According to optB88-vdW, SeZr2 [P63/mmc, No. 194] has a DOS within ~0.2 eV of E_F of 0.516 states/eV per atom.

When CoO2Pd (R-3m) at ambient pressure is measured, the plasma energy is 0.285 eV (single crystal, along c, 295 K, polarized reflectance) and the plasma energy is 4.09 eV (single crystal, in the basal plane, Drude fit to the optical conductivity). According to DFT-PBEsol, delafossite CoO2Pd [R-3m, No. 166] (at 2.5 gigapascals) has a DOS within ~0.2 eV of E_F of 0.155 states/eV per atom, a Fermi velocity averaged over the Fermi surface of 5.476 10⁵ m/s, a Drude ħω_p (rms average over x, y and z) of 3.622 eV, a basal-plane Drude plasma energy ħω_p of 4.430 eV, a direction-averaged resistivity scaling figure of merit (ρ_0λ) of 22.45 10⁻¹⁶ Ω m² and a basal-plane ρλ of 15.01 10⁻¹⁶ Ω m².

According to DFT-PBEsol, CLaSi2Ti2 [P4/mmm, No. 123] (using the LaV2Si2C cell parameters) has a DOS within ~0.2 eV of E_F of 0.405 states/eV per atom.

According to hybrid DFT (HSE06), HfIr4Ti3Y2 [C222, No. 21] (+1.6% strain along the [100] axis, no transverse cell relaxation) has a DOS within ~0.2 eV of E_F of 0.743 states/eV per atom, a strain energy E_s of 3.555 meV/atom and an applied uniaxial stress (σ > 0 for tension) of 3.508 GPa.

According to r2SCAN+SOC, 1T-PtSe2 [P-3m1] (+2.25% shear strain between [11-20] and [0001]) has a DOS within ~0.2 eV of E_F of 0.146 states/eV per atom.

At the r2SCAN+rVV10 level, SeV2 [P4/nmm, No. 129] (using the Ta2Se cell parameters) shows a DOS within ~0.2 eV of E_F of 0.872 states/eV per atom.

At the DFT (LDA) level, CdCuO2 [I-42d, No. 122] shows a DOS within ~0.2 eV of E_F of 0.645 states/eV per atom, a spin polarisation in the vicinity of the Fermi level of -32.70 % and a largest single-site spin moment (m_max) of 0.484 μ_B.

At the DFT (LDA) level, Hf3N2 [R-3m, No. 166] (using the Ti3N2 cell parameters) shows a DOS within ~0.2 eV of E_F of 0.330 states/eV per atom.

At the r2SCAN+rVV10 level, CoNbRhZn [I-4m2, No. 119] (at 20 gigapascals) shows a DOS within ~0.2 eV of E_F of 0.368 states/eV per atom and a Fermi velocity averaged over the Fermi surface of 5.227 10⁵ m/s.

At the DFT-PBEsol level, La3Sb2Te [P-3m1, No. 164] (using the Y3Sb2Te cell parameters) shows a DOS within ~0.2 eV of E_F of 0.328 states/eV per atom, a Drude ħω_p (rms average over x, y and z) of 3.833 eV, a basal-plane Drude plasma energy ħω_p of 3.832 eV, a Drude plasma energy ħω_p along the c axis of 3.837 eV, a direction-averaged resistivity scaling figure of merit (ρ_0λ) of 23.38 10⁻¹⁶ Ω m² and a basal-plane ρλ of 23.45 10⁻¹⁶ Ω m².

At the PBEsol+D3(BJ) level, CaCdCu4 [F-43m, No. 216] shows a DOS within ~0.2 eV of E_F of 0.584 states/eV per atom.

According to LAK, Ga3Ni2Sr [P6/mmm, No. 191] has a DOS within ~0.2 eV of E_F of 0.708 states/eV per atom.

At the vdW-DF-cx level, AuBaCd2Zn [I4mm, No. 107] (using the BaMg2AuZn cell parameters) shows a DOS within ~0.2 eV of E_F of 0.593 states/eV per atom.

According to hybrid DFT (HSE06), CaLaRu2Sn2 [P4mm] (+4.5% biaxial strain in the (001) plane, other dimensions held) has a DOS within ~0.2 eV of E_F of 0.432 states/eV per atom, a strain energy E_s of 59.84 meV/atom and a mean in-plane stress σ_∥ (positive = tensile) of 7.999 GPa.

At the LDA (VWN) level, NbRuSi [P-6m2, No. 187] ((10-10) plane strained biaxially by +3%, remaining dimensions unchanged) shows a DOS within ~0.2 eV of E_F of 0.581 states/eV per atom and a Fermi velocity averaged over the Fermi surface of 4.891 10⁵ m/s.

According to optB88-vdW, AuIn3Ti4 [P4/mmm, No. 123] (using the Zr4AuIn3 cell parameters) has a DOS within ~0.2 eV of E_F of 1.105 states/eV per atom.